| Crystal | Space group | System | Theory | Calculated band gap [eV] | measured |
|---|---|---|---|---|---|
| B3Al2P3As2 | Imm2 | - | HSE06 | 0.90 | - |
| YScLa2O6 | P-3m1 | - | PBEsol0 | 3.66 | - |
| Cs2MnF6 | Fm-3m | - | HSE06 | 5.34 | - |
| IF3 | Cmc2_1 | - | HSE06@PBE | 3.24 | - |
| KNO3 | Pmmn | started as P21/c | HSE06@PBE | 5.18 | - |
| Ga3NPAs | P3m1 | +3.6% biaxial strain in the (11-20) plane | GGA-PBEsol | 0.00 | - |
| Y2InGaO6 | P-6m2 | - | PBE0@PBE | 4.64 | - |
| Ga2AlN3 | P63mc | - | GW (G0W0@PBE) | 3.85 | Ga2AlN3 (alloy, P63mc): band gap = 4.09 eV (film, photoluminescence peak) |